Computed values

With PET-OMat-S (machine-learned potential), we obtain for Br1 I3 In1 K1 Rb2 (space group Pm, no. 6) a volume per atom of 46.8 A^3/atom.
Calculations on Ni2Ir (space group P-6m2) with PET-OMat-S (machine-learned potential) yield a shear modulus (VRH average) of 89.83 GPa, an isotropic Young's modulus in the Voigt–Reuss–Hill (VRH) scheme of 238.9 GPa, a single-crystal elastic constant C11 of 391.7 GPa, a single-crystal elastic constant C12 of 180.2 GPa, a single-crystal elastic constant C13 of 151.4 GPa and a single-crystal elastic constant C33 of 358.8 GPa.
Calculations on wurtzite MgTe (space group P6_3mc, no. 186) with HSE12s yield a wavenumber of the lowest-lying optical phonon at the Brillouin zone centre (negative if imaginary) of 42.03 1/cm.
With HSE06, we obtain for Ba2 Ca1 O3 (space group Immm, no. 71) a computed band gap of 3.49 eV.
With rVV10, we obtain for TlNbOBr4 (space group C2) (+3.6% shear strain between [010] and [100]) a wavenumber of the lowest-lying optical phonon at the Brillouin zone centre (negative if imaginary) of 28.29 1/cm.
With PBEsol, we obtain for Pd3PtGe4 (space group Pm) a compression modulus of 150 GPa.
With PET-OMat-S (machine-learned potential), we obtain for C2 Mo1 V3 (space group P-3m1, no. 164) a shear modulus (VRH average) of 96.50 GPa, an isotropic Young's modulus in the Voigt–Reuss–Hill (VRH) scheme of 252.0 GPa, a single-crystal elastic constant C11 of 408.1 GPa, a single-crystal elastic constant C12 of 116.0 GPa, a single-crystal elastic constant C13 of 133.0 GPa and a single-crystal elastic constant C33 of 368.0 GPa.
With HSE06, we obtain for SrSe (space group R3m) a theoretical density of 4.452 g/cm^3, a mean nearest-neighbour distance of 3.129 Å, an a of 4.347 Å, a c-axis length of 22.78 Å and a mean distance d_avg of the 6 nearest atoms from the Se site of 3.147 Å. Experiment gives SrSe (phase not stated) a density of 4.54 g/cm³ (cubic).
Calculations on Al2 N5 Sc2 Y1 (space group R3m, no. 160) with EV93 yield a computed band gap of 0.39 eV.
With HSE06, we obtain for Co2 Mg3 Ni1 Pt6 (space group C2/m, no. 12) (remark: doubtful: the cell isn't fully relaxed) a formation energy of -0.71 eV/atom.
With LDA, we obtain for Al1 In1 N3 Sc1 (space group P3m1, no. 156) (under uniaxial strain of -2.25% in the [1-100] direction) a computed lowest direct band-gap energy E_dir of 2.052 eV.
With HSE06+D3, we obtain for As2 F2 O6 Zr1 (space group P-3m1, no. 164) a volume per atom of 15.5 A^3/atom.
With LDA, we obtain for Ca2SnGeCl8 (space group P-1) a volume per atom of 25.3 A^3/atom.
With r²SCAN+D3(BJ), we obtain for Cu2 In1 O16 Sc1 W4 (space group C2, no. 5) a formation energy of -2.22 eV/atom.
With PBEsol, we obtain for Mg2LaHgP3 (space group P63/mmc) (remark: doubtful: differences from other cells or methods may come from unequal k-meshes, smearings or other settings; without LO-TO splitting) a top zone-centre optical mode of 365 1/cm.
Calculations on N1 O2 Sc1 Zn2 (space group Cmc2_1, no. 36) with PBEsol yield a volume per atom of 12.3 A^3/atom.
With PBEsol, we obtain for Cu1 Nb1 Rh1 W1 (space group Pmm2, no. 25) a volume per atom of 14.4 A^3/atom.
With LDA, we obtain for Br2 Cl1 Sc1 (space group C2/m, no. 12) a volume per atom of 26.9 A^3/atom.
With r²SCAN, we obtain for Cl4 O1 Rb1 V1 (space group C2, no. 5) a shear modulus (VRH average) of 6.08 GPa, an isotropic Young's modulus in the Voigt–Reuss–Hill (VRH) scheme of 15.46 GPa, a maximum phonon frequency at Γ (simulation cell) of 1056 1/cm, a VRH Poisson's ratio of 0.270, a longitudinal sound speed in the polycrystalline material of 2.661 km s⁻¹ and a transverse wave speed c_T in a polycrystalline solid of 1.493 km s⁻¹.
With r²SCAN, we obtain for KSrHgBi (space group F-43m) (remark: without LO-TO splitting) a top zone-centre optical mode of 130 1/cm.
With PBEsol, we obtain for As1 Li2 Rb1 (space group R-3m, no. 166) a reciprocal of the direction-averaged inverse hole effective mass of 0.292 mₑ, a shear modulus (VRH average) of 14.56 GPa, an isotropic Young's modulus in the Voigt–Reuss–Hill (VRH) scheme of 35.37 GPa, a single-crystal elastic constant C11 of 71.61 GPa and a single-crystal elastic constant C12 of 10.62 GPa.
Calculations on Ga2 Sr1 Te4 (space group I422, no. 97) with r²SCAN+D3(BJ) yield a volume per atom of 32.6 A^3/atom. As measured, Ga2 Sr1 Te4 (Cccm) has a volume of 32.54 Å³/atom (diffraction).
Calculations on Sc3LuO6 (space group P3m1) with PBEsol yield a wavenumber of the lowest-lying optical phonon at the Brillouin zone centre (negative if imaginary) of 85.31 1/cm, a one-third of the trace of the high-frequency dielectric tensor of 5.060, an isotropically averaged refractive index n(λ → ∞) of 2.249 and a signed birefringence (n_ε − n_ω) of -0.087.
Calculations on CaAuAs (space group P63mc) (on the lattice of CaAuSb) with BEEF-vdW (remark: doubtful) yield a computed band gap of 0.00 eV.
Calculations on Br1 Lu1 Mo1 O4 (space group P-1, no. 2) (under uniaxial strain of +0.8% in the [001] direction) with HSE06 yield a computed lowest direct band-gap energy E_dir of 3.455 eV, a ΔE vs. the undeformed cell of 0.330 meV atom⁻¹ and a uniaxial stress (tension positive) of 0.766 GPa.
Calculations on ordered Zr0.75Hf0.25Si (space group Pm, no. 6) with AM05 (remark: doubtful: it includes the strain energy of another functional's geometry) yield a formation energy of -1.02 eV/atom.
With rSCAN, we obtain for PtPd2In (space group P4/mmm) a computed band gap of 0.00 eV.
Calculations on ordered In0.5Al0.5P0.75As0.25 (space group R3m, no. 160) with GFN1-xTB (tight binding) yield a volume per atom of 24.0 A^3/atom.
Calculations on LiCd2AlS4 (space group I-42m) with r²SCAN yield a theoretical density of 3.562 g/cm^3, a mean nearest-neighbour distance of 2.358 Å, an a of 5.745 Å, a c-axis length of 10.93 Å and a mean distance d_avg of the 4 nearest atoms from the Li site of 2.478 Å.
With PBEsol, we obtain for Br1 H1 I1 Rb1 (space group Pm, no. 6) (in the CsHBrI lattice) (remark: without LO-TO splitting) a top zone-centre optical mode of 942 1/cm.
With HSE06+D3, we obtain for N2 O1 (space group Pnma, no. 62) (1 GPa) (remark: without LO-TO splitting) a top zone-centre optical mode of 2506 1/cm.
With PBEsol, we obtain for Cu2 Hf1 (space group P6/mmm, no. 191) (remark: without LO-TO splitting) a top zone-centre optical mode of 245 1/cm.